Simulation summary

crystal	space group	system	method	volume [Å³ per atom]	measured
orthorhombic CrO2	#62	-	r²SCAN	10.3	CrO2 (P42/mnm): volume = 9.50 Å³/atom (diffraction)
Te0.747S0.253	P3121	random alloy	r²SCAN+rVV10	32.0	-
Ti0.25Zr0.75Si2	#63	randomly mixed alloy	r²SCAN	16.2	-
MgGe0.125Si0.875As2	I-42d	random alloy	r²SCAN	23.5	-
Si0.625Cr0.375Se2	#14	randomly mixed alloy	r²SCAN+rVV10	26.9	-
LaPd2Ga0.5Sb1.5	P4/nmm	random alloy	r²SCAN	22.1	-
rhombohedral Ba2CuGe	#160	-	r²SCAN+rVV10	37.5	-
defect chalcopyrite ZnGa2S4	-	-	r²SCAN	20.9	-
KCl5	Cm	-	r²SCAN+rVV10	29.2	-
Cu2Ge0.267Sn0.733Te3	#44	randomly mixed alloy	r²SCAN+rVV10	27.7	-
tetragonal Ga3AlP4	#121	-	r²SCAN	20.3	-
Ga2TiF8	C2/m	-	r²SCAN	13.3	-